Relaxed structures from a DFT study of interstitial Cr in Si3N4 (P63/m)

They can include metastable forms and reference structures, such as a clean host or a free molecule. Learned potentials proposed many of the starting structures, and made any amorphous part.

A periodic cell (CrN48Si36, charge +1, net moment 5 μB), relaxed in HSE06:
85
Lattice="3.8028 -6.5866 5.8122 -7.6055 0 5.8122 -3.8028 -6.5866 -5.8122" pbc="T T T"
N -2.781 -8.771 -2.18
N -6.211 -6.388 -2.179
N -2.433 -4.607 -2.179
N -1.03 -10.994 -0.731
Si -3.594 -9.262 -0.727
N -5.177 -8.559 -0.725
N -9.013 -6.793 -0.731
N -1.419 -6.789 -0.726
Si -6.23 -5.438 -0.728
Si -1.601 -5.067 -0.727
N -4.83 -4.419 -0.726
N -1.382 -1.98 -0.731
Si -0.219 -10.497 0.73
N -7.609 -8.781 0.722
N -2.787 -8.769 0.726
N -0.008 -8.784 0.722
Si -6.017 -8.108 0.723
Si -8.988 -7.743 0.731
Si -1.389 -7.742 0.723
N -6.207 -6.384 0.724
N -2.433 -4.613 0.725
Si -4.02 -3.917 0.723
N -3.806 -2.199 0.722
Si -2.217 -1.526 0.731
Si -2.427 -12.026 2.182
Si -5.387 -11.646 2.161
N -3.806 -10.979 2.18
N -1.026 -11.009 2.175
Si -3.597 -9.262 2.175
N -5.188 -8.57 2.175
N -9.028 -6.789 2.178
N -1.405 -6.793 2.175
Si -6.228 -5.436 2.174
Si 1.362 -5.427 2.161
Si -9.208 -5.066 2.182
Si -1.601 -5.07 2.174
N -7.612 -4.397 2.181
N -4.835 -4.405 2.176
N -0.007 -4.391 2.18
Si -7.398 -2.694 2.162
Si 0.21 -2.674 2.18
N -1.371 -1.969 2.177
N -6.276 -11.253 3.629
Si -0.227 -10.515 3.632
Si -7.845 -10.444 3.629
N -7.607 -8.757 3.628
N -2.798 -8.759 3.628
N -0.03 -8.795 3.628
Si 1.55 -8.157 3.629
Si -6.008 -8.097 3.626
Si -8.999 -7.727 3.634
Si -1.402 -7.741 3.625
N -6.193 -6.38 3.626
N 1.467 -6.393 3.628
N -2.435 -4.628 3.627
Si -4.014 -3.929 3.626
N -3.786 -2.214 3.628
N -6.614 -2.12 3.629
Si -2.198 -1.524 3.633
Si -5.129 -1.165 3.629
Si -5.388 -11.646 5.097
N -3.807 -10.977 5.081
Si -3.598 -9.261 5.078
N -5.187 -8.567 5.079
N -1.406 -6.795 5.08
Si -6.225 -5.436 5.077
Si 1.361 -5.428 5.096
Si -1.601 -5.072 5.078
N -7.608 -4.396 5.08
N -4.831 -4.404 5.079
N -0.01 -4.394 5.081
Si -7.398 -2.692 5.097
N -6.238 -11.204 6.537
N -2.792 -8.759 6.533
Si -6.025 -8.112 6.526
Si -1.381 -7.748 6.527
N -6.195 -6.385 6.533
N 1.405 -6.385 6.536
N -2.438 -4.623 6.533
Si -4.018 -3.907 6.527
N -6.59 -2.177 6.536
N -5.185 -8.565 7.987
N -1.409 -6.794 7.987
N -4.831 -4.407 7.987
Cr -3.808 -6.588 9.425

A periodic cell (CrN48Si36, charge -3, net moment 1 μB), relaxed in DD-RSH-CAM:
85
Lattice="3.8028 -6.5866 5.8122 -7.6055 0 5.8122 -3.8028 -6.5866 -5.8122" pbc="T T T"
N -2.813 -8.772 -2.187
N -6.169 -6.347 -2.154
N -2.634 -4.635 -2.184
N -1.076 -11.011 -0.732
Si -3.626 -9.258 -0.74
N -5.215 -8.591 -0.748
N -9.044 -6.798 -0.716
N -1.476 -6.768 -0.743
Si -6.202 -5.423 -0.65
Si -1.726 -5.007 -0.738
N -4.894 -4.302 -0.706
N -1.424 -1.878 -0.729
Si -0.287 -10.466 0.706
N -2.836 -8.751 0.725
N -0.06 -8.752 0.736
N -7.623 -8.726 0.734
Si -6.008 -8.108 0.742
Si -9.026 -7.733 0.739
Si -1.434 -7.719 0.715
N -5.927 -6.394 0.73
N -2.515 -4.605 0.742
Si -4.056 -3.839 0.737
N -3.839 -2.133 0.71
Si -2.246 -1.476 0.721
N -0.013 -4.4 2.135
Si -2.458 -11.997 2.199
Si -5.427 -11.656 2.19
N -3.841 -10.992 2.197
N -1.107 -10.931 2.162
Si -3.666 -9.266 2.189
N -5.272 -8.707 2.152
N -9.081 -6.777 2.197
N -1.471 -6.774 2.172
Si -9.341 -5.02 2.179
Si -1.619 -5.044 2.161
N -7.815 -4.368 2.201
N -4.795 -4.277 2.186
Si -7.476 -2.739 2.202
Si 0.187 -2.677 2.166
N -1.401 -1.947 2.168
Si -5.667 -5.775 2.434
N -6.275 -11.291 3.643
Si -7.837 -10.553 3.633
Si -0.329 -10.424 3.631
N -7.63 -8.899 3.646
N -2.815 -8.836 3.642
N -0.076 -8.721 3.631
Si 1.533 -8.068 3.625
Si -6.043 -7.922 3.638
Si -8.929 -7.804 3.633
Si -1.489 -7.721 3.63
N -4.637 -6.615 3.635
N 1.364 -6.342 3.603
Cr -7.529 -5.85 3.63
N -2.386 -4.535 3.624
Si -3.981 -3.849 3.636
N -6.637 -2.166 3.631
N -3.811 -2.13 3.626
Si -2.221 -1.486 3.634
Si -5.238 -1.159 3.637
Si -5.665 -5.776 4.837
N -7.82 -4.331 5.038
Si -5.432 -11.66 5.105
N -3.828 -11.026 5.118
Si -3.668 -9.293 5.103
N -5.282 -8.726 5.122
N -1.482 -6.777 5.087
Si 1.335 -5.425 5.073
Si -1.63 -5.049 5.086
N -0.034 -4.388 5.099
N -4.754 -4.299 5.105
Si -7.466 -2.711 5.065
N -6.361 -11.245 6.513
Si -6.035 -8.124 6.531
Si -1.459 -7.738 6.539
N -5.986 -6.404 6.521
N -6.632 -2.163 6.528
N -2.853 -8.761 6.552
N 1.369 -6.347 6.551
N -2.444 -4.614 6.551
Si -4.007 -3.855 6.552
Si -6.206 -5.43 7.91
N -5.252 -8.554 8.018
N -1.453 -6.795 7.991
N -4.829 -4.4 7.976

A periodic cell (CrN48Si36, charge -3, net moment 3 μB), relaxed in DD-RSH-CAM with forces of up to 0.10 eV/Å left:
85
Lattice="3.8028 -6.5866 5.8122 -7.6055 0 5.8122 -3.8028 -6.5866 -5.8122" pbc="T T T"
N -2.866 -8.802 -2.189
Si -1.448 -7.803 -2.182
N -6.153 -6.348 -2.162
N -2.642 -4.657 -2.188
N -1.084 -10.967 -0.74
Si -3.654 -9.282 -0.728
N -5.238 -8.619 -0.75
N -9.078 -6.799 -0.719
N -1.555 -6.791 -0.747
Si -6.181 -5.423 -0.661
Si -1.753 -5.028 -0.733
N -4.894 -4.281 -0.712
N -1.433 -1.87 -0.73
Si -0.294 -10.449 0.705
N -2.848 -8.775 0.729
N -7.632 -8.702 0.734
N -0.063 -8.735 0.733
Si -6.008 -8.111 0.743
Si -9.06 -7.74 0.735
Si -1.461 -7.728 0.714
N -5.837 -6.407 0.688
N -2.519 -4.609 0.744
Si -4.05 -3.826 0.731
N -3.846 -2.12 0.712
Si -2.253 -1.468 0.716
N -0.01 -4.422 2.127
Si 0.16 -2.702 2.149
Si -2.454 -11.993 2.197
Si -5.437 -11.651 2.2
N -3.847 -11.004 2.206
N -1.11 -10.918 2.159
Si -3.671 -9.282 2.197
N -5.274 -8.712 2.159
N -9.164 -6.801 2.196
N -1.488 -6.781 2.169
Si -1.62 -5.053 2.162
Si -9.369 -5.039 2.165
N -7.851 -4.376 2.183
N -4.761 -4.28 2.183
Si -7.498 -2.753 2.2
N -1.417 -1.957 2.16
Si -5.515 -5.843 2.392
N -6.285 -11.245 3.646
Si -7.838 -10.466 3.637
Si -0.326 -10.416 3.626
N -2.809 -8.866 3.646
N -7.668 -8.796 3.648
N -0.079 -8.712 3.63
Si 1.528 -8.06 3.625
Si -6.008 -7.876 3.643
Si -1.506 -7.726 3.631
N -4.503 -6.629 3.637
N 1.379 -6.332 3.61
Cr -7.359 -5.746 3.627
N -2.372 -4.526 3.624
Si -3.965 -3.839 3.636
N -6.649 -2.192 3.63
N -3.822 -2.121 3.624
Si -2.227 -1.488 3.632
Si -5.261 -1.166 3.639
Si -5.518 -5.838 4.879
N -7.857 -4.336 5.037
Si -5.441 -11.654 5.1
N -3.825 -11.046 5.122
Si -3.666 -9.313 5.107
N -5.279 -8.735 5.122
N -1.5 -6.781 5.09
Si 1.348 -5.413 5.073
Si -1.637 -5.054 5.092
N -0.039 -4.406 5.107
N -4.71 -4.301 5.111
Si -7.492 -2.722 5.062
N -6.378 -11.246 6.504
Si -6.03 -8.125 6.535
Si -1.476 -7.738 6.544
N 1.384 -6.339 6.55
N -6.647 -2.192 6.518
N -2.859 -8.776 6.558
N -5.894 -6.409 6.563
N -2.442 -4.605 6.561
Si -3.996 -3.833 6.561
Si -6.175 -5.42 7.922
N -5.265 -8.565 8.027
N -1.481 -6.794 7.999
N -4.828 -4.348 7.988

A periodic cell (CrN48Si36, charge +1, net moment 5 μB), relaxed in DD-RSH-CAM:
85
Lattice="3.8028 -6.5866 5.8122 -7.6055 0 5.8122 -3.8028 -6.5866 -5.8122" pbc="T T T"
N -2.787 -8.772 -2.181
N -6.21 -6.382 -2.18
N -2.428 -4.611 -2.18
N -1.022 -10.997 -0.733
Si -3.601 -9.26 -0.727
N -5.182 -8.555 -0.726
N -9.02 -6.798 -0.733
N -1.421 -6.795 -0.726
Si -6.225 -5.433 -0.728
Si -1.599 -5.073 -0.727
N -4.824 -4.417 -0.726
N -1.383 -1.971 -0.734
Si -0.211 -10.499 0.729
N -7.611 -8.782 0.722
N -2.792 -8.772 0.725
N -0.007 -8.785 0.722
Si -6.02 -8.102 0.723
Si -8.992 -7.748 0.73
Si -1.393 -7.748 0.723
N -6.207 -6.379 0.724
N -2.428 -4.616 0.724
Si -4.014 -3.916 0.724
N -3.806 -2.198 0.722
Si -2.219 -1.518 0.729
Si -2.423 -12.02 2.181
Si -5.383 -11.649 2.162
N -3.805 -10.979 2.179
N -1.019 -11.008 2.175
Si -3.603 -9.26 2.175
N -5.191 -8.564 2.175
N -9.031 -6.795 2.177
N -1.408 -6.799 2.175
Si -6.224 -5.432 2.175
Si 1.362 -5.422 2.162
Si -9.205 -5.073 2.181
Si -1.599 -5.075 2.175
N -7.612 -4.398 2.18
N -4.828 -4.404 2.176
N -0.008 -4.391 2.18
Si -7.403 -2.696 2.162
Si 0.203 -2.673 2.179
N -1.375 -1.964 2.176
N -6.266 -11.247 3.629
Si -0.221 -10.516 3.631
Si -7.836 -10.442 3.63
N -7.608 -8.756 3.628
N -2.803 -8.76 3.628
N -0.031 -8.796 3.628
Si -6.011 -8.092 3.626
Si 1.543 -8.15 3.629
Si -9.003 -7.733 3.633
Si -1.405 -7.746 3.626
N -6.192 -6.375 3.627
N 1.456 -6.388 3.628
N -2.431 -4.632 3.628
Si -4.008 -3.929 3.627
N -3.785 -2.214 3.629
N -6.613 -2.132 3.629
Si -2.201 -1.518 3.632
Si -5.132 -1.174 3.629
Si -5.384 -11.65 5.096
N -3.806 -10.977 5.081
Si -3.604 -9.26 5.078
N -5.191 -8.562 5.08
N -1.409 -6.801 5.081
Si -6.222 -5.431 5.078
Si 1.362 -5.422 5.095
Si -1.599 -5.077 5.078
N -7.608 -4.398 5.08
N -4.825 -4.404 5.08
N -0.01 -4.393 5.081
Si -7.404 -2.694 5.095
N -6.232 -11.207 6.536
N -2.797 -8.762 6.534
Si -6.027 -8.106 6.528
Si -1.386 -7.752 6.529
N -6.195 -6.379 6.534
N 1.405 -6.378 6.536
N -2.433 -4.626 6.534
Si -4.012 -3.908 6.528
N -6.595 -2.18 6.535
N -5.186 -8.557 7.99
N -1.416 -6.799 7.99
N -4.823 -4.411 7.99
Cr -3.808 -6.588 9.418
